[DFT-PBEsol] monoclinic CoAs2(001), 8.0 Å thick film: E_vac − EF = 4.97 eV
[revPBE+D3(BJ)] ordered Mg0.5Hg0.5O [C2] (remark: doubtful: so small a gap may close between the k-points): computed band gap = 0.06 eV
[r2SCAN+rVV10] In3GaSe3S, sheet (remark: doubtful): electron affinity = 4.04 eV
[MACE-MPA-0 (machine-learned potential)] VSiC2 [P3m1]: softest optical mode frequency at q = 0 (negative if unstable) = 91.85 1/cm
[EAM (force field)] Al3CuPt [P3m1] (remark: doubtful: it relaxed to a cell whose proportions differ from the given one's by over 8%): softest optical mode frequency at q = 0 (negative if unstable) = 61.57 1/cm
[DFT-PBE] VHfSi4(010) [Amm2], 3.6 Å thick film: E_vac − EF = 4.53 eV
[DFT-PBEsol] ordered HfGe0.5Si0.5O4 [I-4m2], neutral oxygen vacancy (next to 1 Ge), 36-atom supercell, referenced to the pure elements: ΔEf = 3.77 eV
[SCAN] PdSe2 [Pa-3], antimony-for-selenium substitution, 1/16 substitution: N(E) within ~0.4 eV of EF = 0.527 states/eV per atom
[DFT-PBEsol] AlGaScN3(11-20) [P3m1], 9.2 Å thick film (remark: doubtful: it includes the strain energy of another functional's geometry): surface formation energy = 2.43 J/m²
[PBE+D3(BJ)] Al3Ge [P63/mmc]: volume = 16.5 Å3/atom
[DFT-r2SCAN] Al2O3 [R3m], neutral oxygen vacancy (site 3 of 3), 35-atom supercell: average outward breathing displacement of the defect's nearest neighbours = -0.114 Å, largest displacement magnitude among host-lattice atoms = 0.656 Å
[PET-MAD-S 1.6 (machine-learned potential)] SnMg2(10-10) [P-62m], 9.7 Å thick film: surface formation energy = 0.57 J/m²
[PBE0@PBE] WSSe [P-3m1], sheet, 3 layers thick: computed band gap = 2.01 eV [experimental value: WSSe (P3m1): optical gap = 1.89 eV (film, 1 layer, 4 K, reflectance contrast and photoluminescence)]
[DFT-PBE] orthorhombic PtSi: N(E) within ~0.2 eV of EF = 0.226 states/eV per atom
[LAK] Tl2Zr3Mg3 [Amm2], niobium-for-zirconium substitution (site 1 of 2), 16.7% Nb doping: N(E) within ~0.4 eV of EF = 0.577 states/eV per atom
[DFT-PBE] Pd2MoTiSi4 [P4/mmm], lithium-for-palladium substitution (next to 2 Pd, 8 Si and 4 Ti), 1/8 substitution: N(E) within ~0.4 eV of EF = 0.445 states/eV per atom
[DFT-PBEsol] InCd3(010) [Immm], 11.1 Å thick film: surface formation energy = 0.34 J/m²
[DFT-r2SCAN] A15 PbNb3: volume = 19.4 Å3/atom [experimental value: volume = 18.30 Å³/atom (diffraction)]
[r2SCAN+rVV10] Ge6Si(001) [C2/m], H-capped slab of thickness 9.2 Å: electron affinity = 3.54 eV
[DFT-r2SCAN] AgGaTe2 [I-42d], Pb substituting for Ag, 1 in 8: substitution energy E_sub = 1.28 eV
[DFT (LDA)] BiSbTe3 [P21/m], sheet, 2 layers thick: electron affinity = 4.66 eV
[DFT-PBEsol] Nb6AlSn [Pm-3]: N(E) within ~0.4 eV of EF = 1.180 states/eV per atom
[DFT-PBEsol] HfSiC2 [P63mc], As substituting for C (next to 1 Hf and 3 Si), under +0.8% of biaxial strain in the (0001) plane (on the ordered crystal's own axes), 6.25% As: a-axis length = 3.369 Å, unit-cell edge length c = 10.92 Å, doped-site bond distance d_avg, averaged over the 4 nearest neighbours = 2.444 Å, relative change in volume per atom = 2.561 %
[DFT-PBEsol] MoHfO5(100) [Pmn21], 5.7 Å thick film: electron affinity = 4.54 eV
[rev-vdW-DF2] WMo3S8 [Imm2], Bi substituting for Mo (site 1 of 2), 1 in 6: computed highest occupied to lowest unoccupied eigenvalue gap = 0.000 eV
[DFT-PBE] ordered Cd0.5Hg0.5S0.75Se0.25 [R3m], neutral cadmium vacancy (next to 1 S and 3 Se), 32-atom supercell: average outward breathing displacement of the defect's nearest neighbours = -0.194 Å, largest displacement magnitude among host-lattice atoms = 0.205 Å
[DFT-PBEsol] MnSe [C2/m], with +2% equibiaxial strain applied parallel to (11-20): highest spin magnetic moment among all atomic sites = 4.091 μ_B
[PET-OMAD-S (machine-learned potential)] beta-Si3N4(0001) [P63/m], 4.4 Å thick film: surface formation energy = 2.96 J/m² [experimental value: Si3N4 (phase not stated): mean surface energy = 1.8 J/m² (clean powder)]
[PBE+D3(BJ)] 3R-WS2 [R3m], sheet, 4 layers (remark: doubtful): electron affinity = 3.86 eV
[DFT-PBEsol] TaZrC2 [R-3m]: a-axis length = 3.211 Å, unit-cell edge length c = 15.81 Å, density ρ = 10.45 g/cc, mean NN distance = 2.254 Å, minimum interatomic distance = 2.233 Å
[PET-OMat-S (machine-learned potential)] Li2AgCl3 [Immm], (010) surface, 7.9 Å film: surface formation energy = 0.12 J/m²
[PW91] W3GeSi5 [Fmm2] (remark: doubtful: it includes the strain energy of another functional's geometry): ΔHf = -0.21 eV/atom